Calculations on Ge₃Si [P-4m2] with GGA-PBEsol yield a heat of formation of 0.01 eV/atom. With LDA, we obtain for K2NiF4 [I4/mmm] (remark: not the ground state; doubtful: it includes the strain energy of another functional's geometry) a heat of formation of -2.46 eV/atom. Calculations on Sn₆SSe₂Te₃ [C2/m] with LDA yield a heat of formation of -0.32 eV/atom. With GGA-PBEsol, we obtain for HfSiO₄ (hafnium silicate) [I-4m2] a heat of formation of -3.03 eV/atom. Experiment gives HfSiO4 (I41/amd) a formation enthalpy of -2050 kJ/mol, or -3.542 eV/atom (powder, 298 K, drop solution calorimetry). Calculations on AuAg9InSn [Pm] with MACE-MPA-0 (machine-learned potential) yield a heat of formation of -0.04 eV/atom. Calculations on In₂As₄N₃Sb₃ [P3m1] with r²SCAN+SOC (remark: doubtful: it includes the strain energy of another functional's geometry) yield a heat of formation of 0.45 eV/atom. Calculations on WZrS₄ [C2] with GGA-PBE yield a heat of formation of -0.66 eV/atom. With SevenNet-l3i5 (machine-learned potential), we obtain for Rb₂CsScF₆ [I4/m] a heat of formation of -3.32 eV/atom.